compound; space group; case; experimental value; theory; remark; result
intermetallic NiPt5Fe2; I4/mmm; -; -; PBEsol; -; "density of electronic states g(E) within roughly 0.4 eV on either side of the Fermi level 1.041 states/eV per atom; spin polarization near the Fermi level -48.48 %; Voigt–Reuss–Hill shear modulus 103.5 GPa; modulus of elasticity (Hill average) 272.6 GPa; max. Γ phonon freq. (computed cell) 232.8 cm^-1; maximum local spin moment 3.196 μB"
Ti2Pt2PbSi (titanium platinum lead silicide); R3m; constrained to the Ti2Pt2GeSi lattice; -; TASK; -; calculated band gap 1.10 eV
BeCd2O3 (beryllium cadmium oxide); Imm2; -; -; PBEsol; -; ΔH_f -1.49 eV atom⁻¹
MnRuP4 (manganese ruthenium phosphide); P2/m; constrained to the MnRuAs4 lattice; -; MACE-MPA-0 (machine-learned potential); -; wavenumber of the lowest-lying optical phonon at the Brillouin zone centre (negative if imaginary) 131.9 cm^-1
D019 Fe3Ga; -; biaxially strained by +0.8% in the (10-10) plane; unstrained Fe3Ga (Pm-3m): volume = 12.67 Å³/atom (diffraction); PBEsol; -; atomic volume 11.7 A^3/atom
Ba2CuS3; Immm; -; -; PBEsol; -; wavenumber of the lowest-lying optical phonon at the Brillouin zone centre (negative if imaginary) 61.51 cm^-1
intermetallic MgNb2Ni3; P4/mmm; biaxially strained by +0.8% in the (001) plane; -; PBEsol+SOC; -; calculated band gap 0.00 eV
PbWO3; Pm-3m; -; -; r2SCAN; without LO-TO splitting; maximum zone-center phonon frequency (no LO-TO splitting) 569 cm^-1
YRhH6 (yttrium rhodium hydride); R-3m; -; -; PET-MAD-S 1.6 (machine-learned potential); -; "Voigt–Reuss–Hill shear modulus 35.30 GPa; modulus of elasticity (Hill average) 90.62 GPa; elastic modulus C11 131.2 GPa; elastic modulus C12 34.49 GPa; elastic modulus C13 38.99 GPa; elastic modulus C33 141.2 GPa"
Cd2Zn3S3Te2; R3m; -; -; PET-OMAD-S (machine-learned potential); without LO-TO splitting; maximum zone-center phonon frequency (no LO-TO splitting) 321 cm^-1
Sn2Pb3Si3 (tin lead silicide); Cmm2; -; -; PBEsol; without LO-TO splitting; maximum zone-center phonon frequency (no LO-TO splitting) 370 cm^-1
aluminum orthoarsenate; Cmmm; -; -; HSE12; -; calculated band gap 4.09 eV
Hg4S2SeTe; R3m; -; -; Stillinger-Weber (force field); -; bulk modulus B 55 GPa
Cu3PSe4; P-43m; +1% biaxial strain in the (001) plane; -; LDA; -; density of electronic states g(E) within roughly 0.2 eV on either side of the Fermi level 0.378 states/eV per atom
intermetallic V7Cu; Im-3m; -; -; PBEsol; without LO-TO splitting; maximum zone-center phonon frequency (no LO-TO splitting) 309 cm^-1
InGa4P5; R3m; -; -; r2SCAN; -; atomic volume 21.3 A^3/atom